Computed values

With r2SCAN+rVV10, we obtain for cubic KAg4VO4 (F-43m, No. 216) a crystallographic density Dx of 5.90 g/cc, an energy above the convex hull of competing phases of 132 meV/atom and an energy of cohesion of 4.20 eV atom⁻¹.
With r2SCAN, we obtain for La2Pd2AgAl5 (Ibam) a magnetic moment of 0.00 μB per atom.
With r2SCAN+rVV10, we obtain for cubic Zn3MnSe4 (P-43m, No. 215) an average volume per atom of 23.1 Å³/atom.
With PBE, we obtain for orthorhombic K2ThO3 (Immm, No. 71) a heat of formation of -2.51 eV atom⁻¹.
Calculations on tetragonal ZnV2O6 (I41/amd, No. 141) with r2SCAN+U yield a heat of formation of -2.17 eV atom⁻¹.
Calculations on tetragonal Li2Mn2O3 (I4/mmm, No. 139) with r2SCAN yield a crystallographic density Dx of 4.31 g/cc, an energy above the convex hull of competing phases of 107 meV/atom, an energy of cohesion of 4.44 eV atom⁻¹ and a density of states at the Fermi level of 0.19 per eV per atom.
Calculations on rhombohedral Mg3TeSe2 (R3m, No. 160) (compare: mixture) with PBE yield a volume per atom (PBE) of 29.30 Å³/atom and a formation energy (DFT-PBE) of -1.112 eV atom⁻¹.
With PBEsol, we obtain for hexagonal LaRh3Si2 (P6/mmm, No. 191) a magnetic moment of 0.00 μB per atom.
With r2SCAN, we obtain for hexagonal GdCuSi (P63/mmc, No. 194) an incompressibility of 95 GPa.
With r2SCAN+U, we obtain for V2O5 (I41) (no spin) an average volume per atom of 23.5 Å³/atom. Experiment gives V2O5 (Pmmn) a volume of 12.91 Å³/atom (diffraction).
With r2SCAN, we obtain for tetragonal Na4Ca4Al7F33 (I4/mmm, No. 139) a calculated E_gap of 7.53 eV.
With PBEsol, harmonic, we obtain for hexagonal CsK2Zn3As3 (P-62m, No. 189) (element: K) a PBEsol rms displacement of K along one axis at 298 K of 0.158 Å.
Calculations on LiNiVF7 (C2) with r2SCAN+U yield an average volume per atom of 11.1 Å³/atom.
With r2SCAN, we obtain for ScFeCo (Imma) a highest magnetic moment on any atom of 2.65 μ_B and an abs((N_↑ − N_↓)/(N_↑ + N_↓)) at EF of 32 %.
With r2SCAN+rVV10, we obtain for CoPtTe4 (C2/m) a heat of formation of -0.31 eV atom⁻¹.
Calculations on orthorhombic FePt3O6 (Cmmm, No. 65) with r2SCAN+U yield a highest magnetic moment on any atom of 3.54 μ_B, a saturation magnetisation μ_0M_s of 0.00 T and an energy by which FM order is favored over the best competing order of -4 meV per magnetic atom.